Cs2MnSnTe4 (space group Fddd) (+1.2% uniaxial strain parallel to [010]) was studied in BLYP, where its m_h* (harmonic average over directions) equals 0.327 mₑ, its largest single-site spin moment (m_max) equals 4.564 μ_B, its strain energy per atom equals 0.240 meV per atom and its uniaxial stress (+ tensile, − compressive) equals 0.134 GPa. Within LDA, MgY2O4 (space group I4/mmm) (remark: doubtful: it includes the strain energy of another functional's geometry) is found to have an E_form of -3.49 eV/atom. YSc2InN4 (space group I4/mmm) was studied in PBE (remark: doubtful), where its m_h* (harmonic average over directions) equals 0.427 mₑ. B1 cadmium monoxide was studied in SevenNet-0 (machine-learned potential) (remark: doubtful: it includes the strain energy of another functional's geometry), where its E_form equals -1.04 eV/atom. In the lab, it shows a formation enthalpy of -61.7 kcal/mol (monteponite, 298 K). ScLiC2 (space group P4/nmm) was studied in PET-OMat-S (machine-learned potential) (remark: without LO-TO splitting), where its highest Γ-point phonon frequency equals 1456 1/cm. Within PBEsol, WSiGe (space group P3212) (+1.5% uniaxial strain parallel to [0001]) is found to have a minimum optical phonon frequency ω_min at the Γ point (imaginary modes negative) of 127.4 1/cm. Within r2SCAN, InAuS3 (space group C2/c) is found to have an E_form of -0.35 eV/atom. Hf2SiC (space group P4/mmm) was studied in PET-OMAD-S (machine-learned potential), where its polycrystalline shear modulus in the Voigt-Reuss-Hill approximation equals 82.15 GPa, its modulus of elasticity (Hill average) equals 212.7 GPa, its single-crystal elastic constant C11 equals 278.5 GPa, its single-crystal elastic constant C12 equals 171.7 GPa, its single-crystal elastic constant C13 equals 64.21 GPa and its single-crystal elastic constant C33 equals 396.4 GPa. Ru2Co2PtAl5 (space group P4mm) (-2.4% uniaxial strain parallel to [001]) was studied in MACE-MPA-0 (machine-learned potential), where its strain energy per atom equals 6.233 meV per atom and its uniaxial stress (+ tensile, − compressive) equals -6.666 GPa. Within vdW-DF-cx, HfWMo2N4 (space group P2/m) ((100) biaxial strain, ε = +1%) is found to have a density of states within about 0.2 eV of the Fermi energy of 0.446 states/eV per atom. Within PBE, CdZnIn4O8 (space group F-43m) (-0.75% uniaxial strain parallel to [001]) (remark: doubtful) is found to have a m_h* (harmonic average over directions) of 2.905 mₑ. rock salt scandium(III) nitride (space group Fm-3m) ((001) biaxial strain, ε = +4.5%) was studied in PBEsol, where its atomic volume equals 12.0 Å3/atom. In experiments on unstrained ScN (Fm-3m), the volume is 10.94 Å³/atom (diffraction).